First-principles data

Mg6BiAs3 in Cm by PBEsol -> theoretical energy band gap 0.38 eV
YNiSb in F-43m by HSE06 -> theoretical energy band gap 0.47 eV
NaInSe2 in R-3m by LDA -> theoretical energy band gap 0.91 eV
zinc-blende boron arsenide, +2% (001) biaxial strain by HSE06+D3(BJ) -> theoretical energy band gap 1.42 eV; vs experiment: unstrained BAs (zincblende, F-43m): band gap = 1.82 eV
half-Heusler ZrNiSn in F-43m by PBE -> theoretical energy band gap 0.50 eV; vs experiment: band gap = 0.5 eV (half-Heusler, single crystal, angle-resolved photoemission spectroscopy)
β-PbO2 in P42/mnm, at 6 GPa by HSE06 (remark: doubtful: the step to a band edge, which was taken from another method's bands, may not hold here) -> theoretical energy band gap 0.00 eV; vs experiment: PbO2 (β, P42/mnm) at ambient pressure: optical gap = 1.7 eV
rubidium bromide in Fm-3m, in the RbCl lattice by PBE0@PBE -> theoretical energy band gap 6.64 eV; vs experiment: unstrained RbBr (Fm-3m): band gap = 7.5 eV (at an uncertain temperature)
B1 calcium selenide, under uniaxial strain of +3% in the [001] direction, other dimensions fixed by GW (G0W0 from PBE) -> theoretical energy band gap 3.67 eV; vs experiment: unstrained CaSe (Fm-3m): band gap = 3.85 eV
SnGe in F-43m by r²SCAN+SOC -> theoretical energy band gap 0.00 eV
antiperovskite Ca3NBi by LDA -> theoretical energy band gap 0.28 eV
cubic boron phosphide, [111] axis strained uniaxially by -3% by revPBE -> theoretical energy band gap 1.03 eV; vs experiment: unstrained BP (adamantine, F-43m): band gap = 2.0 eV (300 K)
LiGa2Sn in Fm-3m, in the LiAg2Sn lattice by LDA -> theoretical energy band gap 0.00 eV
hexagonal lanthanum chloride in P63/m by PBE -> theoretical energy band gap 3.88 eV; vs experiment: band gap = 7.0 eV
half-Heusler TiPtGe in F-43m by optB88-vdW -> theoretical energy band gap 0.95 eV
Ca2SeO in P4/mmm by LDA -> theoretical energy band gap 1.86 eV
aluminum nitride, under uniaxial strain of +1.5% in the [11-20] direction, other dimensions fixed by PBE+D3 -> theoretical energy band gap 4.28 eV; vs experiment: unstrained AlN (adamantine, P63mc): band gap = 6.2 eV (300 K)